DFT results

Within HSE06, Hf2ZrVTe8 [P-3m1] is found to have a total magnetic moment per atom of 0.1 Bohr magnetons per atom.
CaTiB4C4 [P4/m] was studied in PBEsol, where its ΔEf equals -0.2 eV/atom.
Within PBEsol, LaPbAlTiO6 [P4/nmm] is found to have a volume of 11 Å³ per atom.
Within PBEsol, KLiTa2O6 [R3] (+2% uniaxial strain parallel to [0001]) is found to have a strain energy of 2.852 meV atom⁻¹ and a longitudinal stress in uniaxial tension (+) or compression (−) of 3.980 GPa.
Hf5S3Se7 [P3m1] was studied in rev-vdW-DF2, where its density equals 7.073 g cm⁻³, its mean NN distance equals 2.621 Å, its lattice constant a equals 3.700 Å and its average Hf-site bond length (6 nearest neighbors) equals 2.634 Å.
LaMoP3 [Ama2] (under 4 GPa) was studied in PBEsol, where its density equals 5.921 g cm⁻³, its mean NN distance equals 2.521 Å, its min. P–1NN distance equals 2.358 Å, its largest P–ligand distance in the first coordination shell equals 2.800 Å and its volume strain εV equals -21.09 %.
TaWMoN3 [R3] was studied in r2SCAN, where its lattice constant a equals 5.017 Å, its c equals 8.587 Å, its density equals 13.38 g cm⁻³, its mean NN distance equals 2.192 Å, its min. W–1NN distance equals 2.187 Å and its largest W–ligand distance in the first coordination shell equals 2.208 Å.
germanium carbide [P63/mmc] was studied in LDA (remark: without LO-TO splitting), where its maximum zone-center phonon frequency (no LO-TO splitting) equals 892 cm⁻¹.
MoSSe [P-6m2] (-0.8% uniaxial strain parallel to [1-100]) was studied in LDA, where its strain energy equals 0.763 meV atom⁻¹ and its longitudinal stress in uniaxial tension (+) or compression (−) equals -1.691 GPa.
Within MACE-MPA-0 (machine-learned potential), Ba2TiTaO6 [P4/mmm] is found to have a lowest optical phonon frequency at Γ (imaginary shown as negative) of 96.77 cm⁻¹.
Within PET-OMat-S (machine-learned potential), Ru2RhNi [P2/m] (at 5 GPa) is found to have a volume of 13 Å³ per atom.
Within PBE, Ga8PAs7 [Cm] (+1.8% shear strain between [001] and [010]) is found to have a mean NN distance of 2.457 Å, a min. As–1NN distance of 2.471 Å and a largest As–ligand distance in the first coordination shell of 2.498 Å.
Within PBE, TiV2NbO8 [Cmmm] (under uniaxial strain of -1.5% in the [100] direction, other dimensions fixed) is found to have a total magnetic moment per atom of 0.2 Bohr magnetons per atom.
Within PBE+U, CaCrNbO5 [C2/c] is found to have a lattice constant a of 6.737 Å, a b-axis length of 9.555 Å, a c of 7.499 Å and a conventional unit cell angle β of 114.1 degrees.
SnGeO4 [R-3m] was studied in r2SCAN, where its volume equals 25 Å³ per atom.
Within r²SCAN+rVV10, 1T-titanium diselenide (under 1.5 GPa) is found to have an electronic DOS in a window of about ±0.2 eV centered on the Fermi energy of 0.215 states/eV per atom and an average band velocity magnitude at EF of 3.573 10⁵ m/s.
LaC6 [Pm-3m] was studied in r²SCAN+rVV10, where its ΔEf equals 1.9 eV/atom.
SnC3 [P-4m2] (+1.6% uniaxial strain along [001]) was studied in r2SCAN (remark: doubtful: the gap is so narrow that the bands may be crossed or inverted), where its calculated band gap Eg equals 0.1 eV.
Within PBE, Hf2Nb2CrN5 [I4/mmm] is found to have a total magnetic moment per atom of 0.2 Bohr magnetons per atom.
Al3Sb2As [I-4m2] was studied in HSE06@PBE, where its calculated band gap Eg equals 1.5 eV.
Y2InN3 [P-3m1] was studied in r2SCAN, where its calculated band gap Eg equals 1.7 eV.
Within PBE, Cr2CN [R-3m] (alternating spin-up and spin-down (11-20) planes) is found to have a total magnetic moment per atom of 0.0 Bohr magnetons per atom.
D019 MgCd3 was studied in PBEsol, where its volume equals 20 Å³ per atom. When MgCd3 (P63/mmc) is measured, the volume is 21.22 Å³/atom (diffraction).
TaNbRu2Co2 [Imm2] (-1.5% uniaxial strain parallel to [010]) was studied in r²SCAN+rVV10, where its electronic DOS in a window of about ±0.2 eV centered on the Fermi energy equals 1.291 states/eV per atom.